1. MgZnO2 in R3m, #160, (11-20) facet, 9.7 Å thick film: HSE06 computed min. direct gap 3.621 eV [lab value: MgZnO2 (alloy, P63mc): band gap 4.5 eV (film)]
2. Ga3PAsSb in Cm, #8: PBE0@PBE computed min. direct gap 1.423 eV
3. MgGeN2 in P3m1, #156, (11-20) facet, 6.4 Å thick film: PBE0@PBE computed min. direct gap 3.059 eV [lab value: MgGeN2 (Pna21): band gap 4.28 eV (film, optical transmittance)]
4. InTe in P6_3/mmc, #194, sheet, 3 ML: PBEsol+D3 computed min. direct gap 0.758 eV [lab value: InTe (P63/mmc): band gap 1.8 eV (film, 2 layers, scanning tunnelling spectroscopy)]
5. CdSe, (10-10) film, ≈15 Å thick, Se → Te substitution at the outermost Se sites: RPBE computed min. direct gap 0.754 eV
6. Si3Ge2C3 in Fmm2, #42, (110) facet, 4.7 Å thick film: PBE (remark: doubtful: the gap is so narrow that the bands may be crossed or inverted) computed min. direct gap 0.118 eV
7. zinc-blende InP, (110) facet, 6.3 Å thick film: PBE0@PBE computed min. direct gap 2.413 eV [lab value: bulk InP (F-43m): band gap 1.42 eV]
8. ilmenite CdSnO3, (0001) facet, 5.0 Å thick film: vdW-DF2 computed min. direct gap 1.869 eV [lab value: bulk CdSnO3 (ilmenite, R-3): band gap 3.07 eV]
9. WMoS4 in Pmma, sheet, 2 layers: LDA computed min. direct gap 1.625 eV [lab value: bulk WMoS4 (alloy, P63/mmc): smallest direct gap 1.92 eV (80 K, reflectance)]
10. Cd5S4Se in Imm2, (100) surface, 6.2 Å film: PBEsol computed min. direct gap 1.693 eV
11. KAgSb2S4 in C2, #5: PBE+D4 computed min. direct gap 0.930 eV
12. chalcopyrite CdGeAs2, (110) facet, 8.6 Å thick film: HSE06 computed min. direct gap 1.477 eV [lab value: bulk CdGeAs2 (I-42d): band gap 0.57 eV]
13. chalcopyrite AgAlSe2 in I-42d, #122, (110) facet, 10.7 Å thick film: HSE06 computed min. direct gap 2.662 eV [lab value: bulk AgAlSe2 (chalcopyrite, I-42d): band gap 2.55 eV]
14. Li5NCl2 in R-3m, (11-20) surface, 3.6 Å film: HSE06 computed min. direct gap 2.063 eV
15. CuPt-type InAlP2: GLLB-SC computed min. direct gap 2.809 eV [lab value: In0.5Al0.5P (zincblende random alloy, F-43m): smallest direct gap 2.6 eV (film, low-temperature optical absorption)]
16. R-Nb2O5 in C2/m, #12, (100) facet, 19.3 Å thick film: HSE06@PBE computed min. direct gap 3.956 eV [lab value: bulk Nb2O5 (orthorhombic, Pbam): band gap 3.5 eV]
17. Rb6PAs in P-6m2, #187, (11-20) facet, 6.1 Å thick film: PBE (remark: doubtful: the gap is so narrow that the bands may be crossed or inverted) computed min. direct gap 0.056 eV
18. NaLiCl2 in P4/mmm, #123, (110) facet, 5.4 Å thick film: HSE06 computed min. direct gap 6.643 eV
19. delta-CsPbI3 in Pnma, #62, (010) facet, 4.8 Å thick film: r2SCAN computed min. direct gap 3.522 eV
20. β-InSe: PBE+D3(BJ) computed min. direct gap 0.398 eV [lab value: band gap 1.34 eV (single crystal, 17 K, optical absorption edge)]
21. In3GaP4 in Cm, (010) surface, 6.1 Å film: PBEsol computed min. direct gap 1.172 eV [lab value: In0.75Ga0.25P (P63mc): band gap 1.6 eV (nanostructure, 10 K, photoluminescence assigned to band-to-band emission)]
22. ZnSiN2 in P3m1, #156, (11-20) facet, 9.1 Å thick film: GLLB-SC computed min. direct gap 2.639 eV
23. ferroelectric LiNbO3, (11-20) facet, 10.4 Å thick film: HSE06@PBE computed min. direct gap 5.037 eV [lab value: bulk LiNbO3 (R3c): smallest direct gap 4.0 eV (single crystal, 298 K, direct transition)]
24. α-Ga2O3 in R-3c, #167: HSE06@PBE computed min. direct gap 4.602 eV [lab value: smallest direct gap 5.32 eV (corundum)]